orthorhombic barium calcium titanium oxide (BaCaTi2O6) in Amm2, orthorhombic was studied in DFT-PBE, where its electron effective mass equals 0.80 electron masses.

CuInTe2 in C2/m (-1% biaxial strain in the (100) plane) was studied in DFT-PBE, where its lattice constant a equals 7.238 Å, its lattice constant b equals 4.108 Å, its lattice constant c equals 7.131 Å, its density equals 7.187 g/cm³, its mean distance to the nearest neighbour equals 2.854 Å and its shortest distance from In to its first shell of neighbours equals 3.044 Å. When unstrained CuInTe2 (chalcopyrite, I-42d) is measured, the density is 6.1 g/cm³.

Within DFT-PBE, AlBN2 in P3m1 is found to have a volume of 8 Å³ per atom.

Within PET-OMAD-S (machine-learned potential), trigonal In2AlAsBi2 in P3m1, trigonal (P = 2 GPa) is found to have a volume of 31 Å³ per atom.

monoclinic Cs2Ge2Br3I3 in Cm, monoclinic was studied in DFT-PBEsol, where its computed smallest direct gap equals 0.457 eV.

tetragonal ordered InAs0.5Sb0.5 in P-4m2, tetragonal was studied in DFT-PBE (remark: doubtful), where its elastic constant C44 equals 26.50 GPa, its Poisson's ratio (Hill average) equals 0.306, its Vickers hardness (empirical estimate) equals 2.820 GPa, its longitudinal speed of sound in a polycrystal equals 3.533 km/s, its transverse speed of sound in a polycrystal equals 1.866 km/s and its elastic Debye temperature equals 193.6 K.

tetragonal strontium aluminum bismuth oxide (Sr2AlBiO6) in P4/mmm, tetragonal was studied in MACE-MPA-0 (machine-learned potential), where its formation energy equals -2.3 eV per atom.

cubic KNaSbNbO6 in F-43m, cubic (+3% biaxial (110) strain at constant perpendicular cell length) was studied in DFT-PBE, where its lowest optical phonon at the zone centre (negative if imaginary) equals 52.97 cm⁻¹, its mean electronic relative permittivity equals 5.073 and its long-wavelength refractive index (mean over directions) equals 2.252.

Within DFT-PBEsol, rhombohedral B2PSb in R3m, rhombohedral (remark: doubtful: the gap is so narrow that the bands may be inverted) is found to have a hole mass (harmonic mean over directions) of 0.254 m_e.

Within PET-OMat-S (machine-learned potential), rhombohedral CoBi2GeO6 in R3, rhombohedral is found to have a shear modulus (Hill average) of 36.84 GPa, a Young's modulus (Hill average) of 98.07 GPa, an elastic constant C11 of 196.0 GPa, an elastic constant C12 of 114.2 GPa, an elastic constant C13 of 40.75 GPa and an elastic constant C33 of 132.6 GPa.

orthorhombic gadolinium silver germanide (GdAg6Ge4) in Amm2, orthorhombic was studied in PBE+U, where its lattice constant a equals 4.238 Å, its lattice constant b equals 7.648 Å and its lattice constant c equals 13.27 Å.

CdNiCl4 in C2/m (+1.2% uniaxial strain along [010]) was studied in r2SCAN+rVV10, where its largest spin moment on one atom equals 1.624 μB.

β-lithium aluminide was studied in optB86b-vdW, where its density of states within about 0.2 eV of the Fermi level equals 0.181 states/eV per atom and its mean Fermi velocity equals 5.340 10⁵ m/s.

rhombohedral manganese titanium tin oxide (MnTi2SnO6) in R3, rhombohedral was studied in SevenNet-0 (machine-learned potential), where its lowest optical phonon at the zone centre (negative if imaginary) equals 91.48 cm⁻¹.

monoclinic ZrSnS2Se2 in Cm, monoclinic ((100) in-plane biaxial strain of -1.2%) was studied in r2SCAN+D3(BJ), where its energy relative to the unstrained cell equals 3.120 meV/atom and its mean in-plane stress, positive in tension equals -1.660 GPa.

willemite-II trisilicon tetranitride (under uniaxial strain of +2% in the [111] direction) was studied in PET-OMAD-S (machine-learned potential), where its lowest optical phonon at the zone centre (negative if imaginary) equals 261.6 cm⁻¹.

Within SevenNet-0 (machine-learned potential), tetragonal ordered Hf0.5Zr0.5O2 in P4/nbm, tetragonal is found to have a volume of 11 Å³ per atom.

Within DFT-PBE, cubic intermetallic Hf2Cu in Fd-3m, cubic is found to have a density of states within about 0.2 eV of the Fermi level of 0.837 states/eV per atom.

Within SevenNet-0 (machine-learned potential), trigonal TiNbS3Se in P3m1, trigonal (remark: doubtful: it includes the strain energy of another functional's geometry) is found to have a formation energy of -1.1 eV per atom.

Within DFT-PBE, hexagonal ordered MnSe0.5Te0.5 in P-6m2, hexagonal ((0001) in-plane biaxial strain of +2.4%) is found to have a largest spin moment on one atom of 3.931 μB, an energy relative to the unstrained cell of 5.520 meV/atom and a mean in-plane stress, positive in tension of 2.008 GPa.

Within DFT-PBE, rutile iron difluoride in P4_2/mnm, tetragonal (keeping the CoF2 lattice) is found to have a magnetic moment of 0.0 μB per atom. Experimentally, FeF2 (amorphous) has a saturation moment per atom of 1.3 μB (film, approximate; saturated at high field, below 21 K, magnetization).

rock-salt tin monoarsenide (P = 2 GPa) was studied in DFT-PBEsol, where its volume equals 23 Å³ per atom.

rhombohedral Zn2AsBr in R3m, rhombohedral (+0.75% [0001]/[1-100] shear strain) was studied in DFT (r2SCAN), where its energy relative to the unstrained cell equals 0.025 meV/atom and its shear stress equals 0.041 GPa.

Within MACE-MPA-0 (machine-learned potential), rock-salt yttrium monosulphide is found to have a volume of 21 Å³ per atom. In experiments on it, the volume is 20.65 Å³/atom (diffraction).

tetragonal ordered Al0.5Ga0.5P in P-4m2, tetragonal was studied in DFT (LDA), where its volume equals 20 Å³ per atom.

tetragonal Sb2GaAs3 in I-4m2, tetragonal was studied in MACE-MPA-0 (machine-learned potential), where its formation energy equals 0.1 eV per atom.

trigonal vanadium niobium nitride (VNbN2) in P3m1, trigonal (P = 1.5 GPa) was studied in PBE+SOC, where its density of states within about 0.2 eV of the Fermi level equals 0.545 states/eV per atom and its mean Fermi velocity equals 2.675 10⁵ m/s.

Within PET-OMat-S (machine-learned potential), monoclinic lead silicide (Pb2Si3) in C2/m, monoclinic is found to have a shear modulus (Hill average) of 24.60 GPa, a Young's modulus (Hill average) of 63.30 GPa, a Poisson's ratio (Hill average) of 0.286, a longitudinal speed of sound in a polycrystal of 3.709 km/s, a transverse speed of sound in a polycrystal of 2.029 km/s and an elastic Debye temperature of 222.6 K.

marcasite-type FeSe2 in Pnnm (+1.5% uniaxial strain along [001]) was studied in DFT-PBE (remark: doubtful), where its lattice constant a equals 4.783 Å, its lattice constant b equals 5.780 Å, its lattice constant c equals 3.660 Å, its density equals 7.017 g/cm³, its mean distance to the nearest neighbour equals 2.370 Å and its shortest distance from Fe to its first shell of neighbours equals 2.370 Å. Measurements on FeSe2 (oP6, Pnnm) find a = 4.8 Å (on the paper's own axes). Measurements on unstrained FeSe2 (ferroselite, Pnnm) find a density of 7.21 g/cm³.

hexagonal tantalum carbide (Ta5C6) in P6_3/mcm, hexagonal was studied in DFT-PBE, where its density of states within about 0.4 eV of the Fermi level equals 0.314 states/eV per atom.

Within PET-OMat-S (machine-learned potential), trigonal Ga3PAsSb in P3m1, trigonal ((0001) in-plane biaxial strain of +0.75%) is found to have a volume of 25 Å³ per atom.

Within DFT (LDA), TiSiO4 in Cmmm is found to have a volume of 9 Å³ per atom.